matlockite-type SrIF; r2SCAN; ρ: 4.66 g/cc; E_hull (compound itself excluded from the hull): -47 meV/atom; atomization energy per atom: 4.45 eV/atom
Sc2 Si4 Zr3 [P2₁/c, No. 14]; r2SCAN; formation enthalpy: -0.86 eV/atom
Cr1 Li4 O6 Re1 [C2, No. 5]; r²SCAN+rVV10; volume: 8.5 A^3/atom
Ni1 O1 [P6₃/mmc, No. 194]; HSE06; calculated minimum direct energy gap: 4.50 eV; ρ: 6.76 g/cc; vs measured: Ni1 O1 (Fm-3m): density 6.67 g/cm³ (slightly nickel-deficient); Ni1 O1 (R-3m): band gap 3.5 eV (4 K, optical reflectivity)
Ce2 Re3 Si5 [P4/mnc, No. 128]; r2SCAN; ρ: 9.58 g/cc; E_hull (compound itself excluded from the hull): -38 meV/atom; atomization energy per atom: 6.01 eV/atom; density of states at the Fermi level: 0.72 per eV per atom
C1 S2 Ta1 Ti1 [P3m1, No. 156]; r²SCAN+rVV10; volume: 15.3 A^3/atom
Pd2 Sn1 U1 [I4/mmm, No. 139]; r2SCAN; formation enthalpy: -0.57 eV/atom
UPd2Ge2 [I4/mmm]; r²SCAN+rVV10; maximum local magnetic moment: 2.52 μ_B; net magnetization: 0.00 T; absolute value of the spin polarization at E_F: 0.0 %; energetic preference for ferromagnetism over the lowest-lying alternative ordering: -56 meV per magnetic atom; vs measured: ordered moment 1.97 μB (powder, for U, 4.2 K, neutron diffraction)
TiCo3Si2 [P6/mmm]; r2SCAN; ρ: 6.47 g/cc; E_hull (compound itself excluded from the hull): 200 meV/atom; atomization energy per atom: 5.12 eV/atom; density of states at the Fermi level: 0.51 per eV per atom
La1 Li1 O6 Ti2 [Pmma, No. 51]; r2SCAN; formation enthalpy: -3.31 eV/atom
Cs4Pb4Sn5 [I4mm]; r2SCAN; ρ: 5.32 g/cc; E_hull (compound itself excluded from the hull): 6 meV/atom; atomization energy per atom: 2.64 eV/atom
As1 Ce5 F8 Te2 [R3m, No. 160]; r²SCAN+U; volume: 19.1 A^3/atom